Benchmark for fcc Au

### Shear modulus
| source | value | notes |
|---|---|---|
| HSE | 23.4 GPa | calculated |
| r2SCAN+rVV10 | 21.7 GPa | calculated |
| SevenNet-l3i5 (machine-learned potential) | 9.85 GPa | calculated |
| optB86b-vdW | 21.39 GPa | calculated |
| r2SCAN+D3(BJ) | 21.92 GPa | calculated |
| LAK | 11.72 GPa | calculated |
| CHGNet 0.3.0 (machine-learned potential) | 7.72 GPa | calculated |
| PET-OMAD-S (machine-learned potential) | 17.57 GPa | calculated |
| PET-OMat-S (machine-learned potential) | 2.76 GPa | calculated |
| OFR2 | 19.3 GPa | calculated |
| GGA-PBEsol | 24.27 GPa | calculated |
| MACE-MPA-0 (machine-learned potential) | 19.48 GPa | calculated |
| r²SCAN | 18.57 GPa | calculated |
| GGA-PBE | 19.12 GPa | calculated |
| expt. | 28.5 GPa | polycrystal, hard-drawn |
| expt. | 27 GPa | polycrystal, pure, annealed |

### Lattice constant a
| source | value | notes |
|---|---|---|
| AM05 | 4.079 Å | calculated |
| PBE0 | 4.129 Å | calculated |
| GGA-PBEsol | 4.082 Å | calculated |
| r2SCAN0 | 4.114 Å | calculated |
| vdW-DF3-opt2 | 4.122 Å | calculated |
| vdW-DF-cx | 4.094 Å | calculated |
| revPBE | 4.187 Å | calculated |
| optB88-vdW | 4.16 Å | calculated |
| HSE | 4.126 Å | calculated |
| GGA-PBE | 4.156 Å | calculated |
| OFR2 | 4.097 Å | calculated |
| LDA | 4.047 Å | calculated |
| HSEsol | 4.079 Å | calculated |
| B3LYP | 4.228 Å | calculated |
| expt. | 4.08 Å | fcc |
| expt. | 4.079 Å | fcc, 298 K, X-ray diffraction |
| expt. | 4.078 Å | fcc, 298 K |
| expt. | 4.07 Å | fcc, 298 K |

### Resistivity at 300 K
| source | value | notes |
|---|---|---|
| GGA-PBEsol | 2.406 μΩ cm | calculated |
| r²SCAN | 2.886 μΩ cm | calculated |
| PBEsol + spin-orbit coupling | 2.9 μΩ cm | calculated |
| expt. | 2.35 μΩ cm | fcc, 293 K |
| expt. | 2.3 μΩ cm | bonding wire |